Computed values

Compound, Space group, Case, Method, Remark, Result, experiment
K2PtF6, "P-3m1, No. 164", -, HSE06, -, calculated smallest valence-to-conduction band gap at the same k-point 4.705 eV, -
Hf3Ge3N8, "Imm2, No. 44", -, PBE, -, calculated band gap 0.80 eV, -
B20 CoSi, "P213, No. 198", -, PBEsol, without LO-TO splitting, maximum zone-center phonon frequency (no LO-TO splitting) 440 cm^-1, "highest zone-centre phonon = 423.4 cm⁻¹ (B20 cubic, single crystal, 40 K, inelastic neutron scattering)"
Fe3C2, "I4/mmm, No. 139", +0.5% biaxial strain in the (001) plane, PBE, -, (001) out-of-plane strain -0.277 %, -
BaSrZr2O6, "Amm2, No. 38", -, HSE06, -, calculated band gap 4.82 eV, -
In4GaAlP6, P3m1, -, PBEsol, -, volume per atom 23.6 Å³/atom, -
TiGe2O6, C2, -, PBE, -, volume per atom 16.2 Å³/atom, -
Pt3IrSi4, Pm, +3% biaxial strain in the (001) plane, PBE, -, volume per atom 15.6 Å³/atom, -
Cu3Au-type Pt3Sn, -, -, PBEsol, -, volume per atom 16.1 Å³/atom, volume = 16.00 Å³/atom (diffraction)
FeIr2Ni, "P-6m2, No. 187", on the lattice of FeCo2Ni, revPBE, -, electronic DOS in a window of about ±0.2 eV centered on the Fermi energy 1.141 states/eV per atom; average Fermi velocity 3.603 10⁵ m/s, -
InAlAsSb, Pmm2, on the lattice of InAlPSb, PBEsol, -, nearest-neighbor distance averaged over all atoms 2.534 Å; mean distance d_avg of the 4 nearest atoms from the As site 2.535 Å, -
Ba2TiVO6, "P4/mmm, No. 123", +3% uniaxial strain along [001], HSE06, -, calculated band gap 0.00 eV, -